Calculated properties

formula  space group  case  theory  remark  result  lab value
Sn2GePb  C2, monoclinic  -  WC  -  calculated bandgap 0.00 eV  -
4H-CdI2  P63mc  sheet, 3 layers  r2SCAN+D3(BJ)  -  valence band maximum below the vacuum level 6.61 eV  -
cubic BAs  F-43m, cubic  -  GFN1-xTB (tight binding)  -  bulk modulus K 158 GPa  bulk modulus 148 GPa (zinc blende)
ordered Al0.5Sc0.25In0.25N  R3m, rhombohedral  substitutional Hg on the In site (Hg_In), site fraction 1/4  WC  doubtful: it includes the strain energy of another functional's geometry  substitutional energy 3.33 eV  -
HgP4  P21/c  -  HSE06@PBE  -  calculated bandgap 1.20 eV  -
ordered Ta0.5Nb0.5Ru3  P4/mmm, tetragonal  substitutional Ir on the Ru site (Ir_Ru) (next to 8 Ru and 4 Ta), site fraction 1/24  DFT (r2SCAN)  -  substitutional energy -0.85 eV  -
NbVN2  P3m1, trigonal  -  DFT (PBE)  -  electronic DOS in a window of about ±0.2 eV centered on the Fermi energy 0.556 states/eV per atom; average band velocity magnitude at E_F 2.642 10⁵ m/s  -
Hf2Zr2C3N  R-3m  -  PET-OMat-S (machine-learned potential)  -  V/N 12.6 Å3/atom  -
ordered W0.5Mo0.5B2  R3m, rhombohedral  (11-20)-oriented surface, 4.5-Å-thick slab  DFT (PBEsol)  -  electron work function 5.03 eV  -
AlInCdO4  R3m, rhombohedral  neutral In vacancy (V_In), 28-atom supercell, referenced to the pure elements  DFT (PBE)  doubtful: it includes the strain energy of another functional's geometry  E_form 8.04 eV  -
HfSiO4  I-4m2  (100) surface, 3.7 Å film  DFT (PBE)  -  valence band maximum below the vacuum level 7.36 eV  -
ordered MgAl0.5In0.5  P2/m, monoclinic  substitutional Si on the Al site (Si_Al), site fraction 1/8  PET-MAD-S 1.6 (machine-learned potential)  -  substitutional energy 0.44 eV  -
Mn2CoAu  P4/mmm  (110) surface, 6.3 Å film  DFT (PBE)  not the ground state  net magnetization 2.30 μB/atom  -
WTiC2  R-3m, rhombohedral  -  r2SCAN+rVV10  -  electronic DOS in a window of about ±0.2 eV centered on the Fermi energy 0.280 states/eV per atom; average band velocity magnitude at E_F 6.482 10⁵ m/s  -
TiZrHfGeO8  I-4, tetragonal  -  MACE-MPA-0 (machine-learned potential)  doubtful: the cell and its end members may not have kept one structure  mixing enthalpy with respect to I-4 HfZrTi2O8 and I-4 HfZrGe2O8 -1.657 meV/atom  -
IrTiSi2  Pmc21, orthorhombic  -  PET-OMat-S (machine-learned potential)  -  V/N 14.4 Å3/atom  -